Calculated properties

trigonal KTlBr2 in P-3m1
functional: DFT-r2SCAN
remark: without LO-TO splitting
maximum zone-center phonon frequency (no LO-TO splitting): 129 cm⁻¹

cubic FeAl in Pm-3m, (001) plane strained biaxially by -0.8%
functional: EAM (force field)
atomic volume: 13.4 A^3/atom
measured: unstrained FeAl (Pm-3m): volume 12.32 Å³/atom (diffraction)

trigonal Bi2O3 in P-3m1, pressurized to 3 GPa
functional: GLLB-SC
computed min. direct gap: 2.924 eV
measured: Bi2O3 (β, tetragonal, P-421c) at ambient pressure: band gap 2.58 eV

tetragonal Ba2GaTaO6 in P4/mmm, (100) plane strained biaxially by +2.4%
functional: DFT-r2SCAN
computed band gap E_g: 1.72 eV

ZrSSe, 2D sheet
functional: HSE06@PBE
conduction band minimum below the vacuum level: 4.86 eV

trigonal ZrTaNb2N4 in P3m1, (0001) plane strained biaxially by +2.4%
functional: SevenNet-l3i5 (machine-learned potential)
strain energy: 20.05 meV per atom
half-trace of the in-plane stress tensor (compression negative): 11.45 GPa

trigonal SnSbBr in P3m1
functional: PBE+D3(BJ)
remark: doubtful
electronic DOS in a window of about ±0.2 eV centered on the Fermi energy: 0.359 states/eV per atom

orthorhombic CoAs2 in Pnnm
functional: PET-OMat-S (machine-learned potential)
atomic volume: 15.6 A^3/atom
measured: CoAs2 (P21/c): volume 15.42 Å³/atom (diffraction)